Simulation summary

When CrMn3Te4 (P-3m1) is calculated with DFT (PBEsol) (remark: not the ground state; doubtful), the net magnetic moment μ is 1.8 μB/atom.
We ran LDA (VWN) on the (111) facet of Co3Fe (No. 221) (6.0 Å film) and found that its net magnetic moment μ is 1.9 μB/atom.
We ran vdW-DF-cx on the (10-10) facet of hcp Ni (No. 194) (4.2 Å film) and found that its net magnetic moment μ is 0.7 μB/atom.
We ran DFT (PBEsol) on Mn2STe (R3m) and found that its net magnetic moment μ is 2.4 μB/atom.
When a film, in (010) orientation, of CoFe (about 10 Å thick ({110} on the underlying cubic axes), with W for the outermost Fe) is calculated with DFT (PBE), the net magnetic moment μ is 1.4 μB/atom.
We ran DFT-LDA on an isolated sheet of 1T-CrTe2 (4 layers) and found that its net magnetic moment μ is 0.8 μB/atom.
When the (100) facet of Fe2AlB2 MAB phase (5.8 Å film) is calculated with DFT-LDA, the net magnetic moment μ is 0.3 μB/atom.
When Cu2MnSnS4 (No. 42) is calculated with DFT (PBE), the net magnetic moment μ is 0.6 μB/atom. Experiment gives Cu2MnSnS4 (I-42m) a saturation moment per atom of 0.5875 μB (in a saturating field, 1.4 K, vibrating-sample magnetometry).